the learned potential PET-MAD, at its own relaxed structure and not DFT's predicts that AlSi3N5 [P1] has an equilibrium volume predicted by a machine-learned interatomic potential of 10.53 Å³/atom, a formation energy ΔEf with structures relaxed and evaluated by a machine-learned interatomic potential of -1.201 eV/atom and a formation energy with respect to competing phases, with relaxations and energies from the same ML interatomic potential of 147 meV per atom.

the learned potential PET-MAD, at its own relaxed structure and not DFT's predicts that BaSr3Pt5 [R3m] has an equilibrium volume predicted by a machine-learned interatomic potential of 23.25 Å³/atom, a formation energy ΔEf with structures relaxed and evaluated by a machine-learned interatomic potential of -0.689 eV/atom and a formation energy with respect to competing phases, with relaxations and energies from the same ML interatomic potential of 236 meV per atom.

the learned potential PET-MAD, at its own relaxed structure and not DFT's gives CuMoO3 [P21/c] an equilibrium volume predicted by a machine-learned interatomic potential of 11.02 Å³/atom, a formation energy ΔEf with structures relaxed and evaluated by a machine-learned interatomic potential of -1.554 eV/atom and a formation energy with respect to competing phases, with relaxations and energies from the same ML interatomic potential of 102 meV per atom.

the learned potential PET-MAD, at its own relaxed structure and not DFT's predicts that Ag2Al [I4/mmm] has an equilibrium volume predicted by a machine-learned interatomic potential of 16.34 Å³/atom, a formation energy ΔEf with structures relaxed and evaluated by a machine-learned interatomic potential of -0.037 eV/atom and a formation energy with respect to competing phases, with relaxations and energies from the same ML interatomic potential of 6 meV per atom.

the learned potential PET-MAD, at its own relaxed structure and not DFT's predicts that AuSi [Cmcm] has an equilibrium volume predicted by a machine-learned interatomic potential of 20.86 Å³/atom, a formation energy ΔEf with structures relaxed and evaluated by a machine-learned interatomic potential of 0.074 eV/atom and a formation energy with respect to competing phases, with relaxations and energies from the same ML interatomic potential of 76 meV per atom.

the learned potential PET-MAD, at its own relaxed structure and not DFT's predicts that Ba2Sr2BeO5 [P212121] has an equilibrium volume predicted by a machine-learned interatomic potential of 17.16 Å³/atom, a formation energy ΔEf with structures relaxed and evaluated by a machine-learned interatomic potential of -2.873 eV/atom and a formation energy with respect to competing phases, with relaxations and energies from the same ML interatomic potential of 70 meV per atom.

the learned potential PET-MAD, at its own relaxed structure and not DFT's gives K3Al2Bi3 [Cmcm] an equilibrium volume predicted by a machine-learned interatomic potential of 34.68 Å³/atom, a formation energy ΔEf with structures relaxed and evaluated by a machine-learned interatomic potential of -0.371 eV/atom and a formation energy with respect to competing phases, with relaxations and energies from the same ML interatomic potential of 42 meV per atom.

the learned potential PET-MAD, at its own relaxed structure and not DFT's gives Ba2Au3NbS6 [R-3] an equilibrium volume predicted by a machine-learned interatomic potential of 26.18 Å³/atom, a formation energy ΔEf with structures relaxed and evaluated by a machine-learned interatomic potential of -1.137 eV/atom and a formation energy with respect to competing phases, with relaxations and energies from the same ML interatomic potential of 82 meV per atom.

the learned potential PET-MAD, at its own relaxed structure and not DFT's gives HfGeAs2 [P21/m] an equilibrium volume predicted by a machine-learned interatomic potential of 19.70 Å³/atom, a formation energy ΔEf with structures relaxed and evaluated by a machine-learned interatomic potential of -0.488 eV/atom and a formation energy with respect to competing phases, with relaxations and energies from the same ML interatomic potential of 123 meV per atom.

the learned potential PET-MAD, at its own relaxed structure and not DFT's gives MoIrAl3 [P4/nmm] an equilibrium volume predicted by a machine-learned interatomic potential of 16.20 Å³/atom, a formation energy ΔEf with structures relaxed and evaluated by a machine-learned interatomic potential of -0.482 eV/atom and a formation energy with respect to competing phases, with relaxations and energies from the same ML interatomic potential of 169 meV per atom.

In experiments on Hf3N4 (I-43d), the volume is 10.75 Å³/atom (diffraction). the learned potential PET-MAD, at its own relaxed structure and not DFT's gives trihafnium tetranitride [C2/m] an equilibrium volume predicted by a machine-learned interatomic potential of 13.03 Å³/atom, a formation energy ΔEf with structures relaxed and evaluated by a machine-learned interatomic potential of -1.893 eV/atom and a formation energy with respect to competing phases, with relaxations and energies from the same ML interatomic potential of -85 meV per atom.

the learned potential PET-MAD, at its own relaxed structure and not DFT's gives Ba3Sb4 [P41] an equilibrium volume predicted by a machine-learned interatomic potential of 40.32 Å³/atom, a formation energy ΔEf with structures relaxed and evaluated by a machine-learned interatomic potential of -1.021 eV/atom and a formation energy with respect to competing phases, with relaxations and energies from the same ML interatomic potential of 85 meV per atom.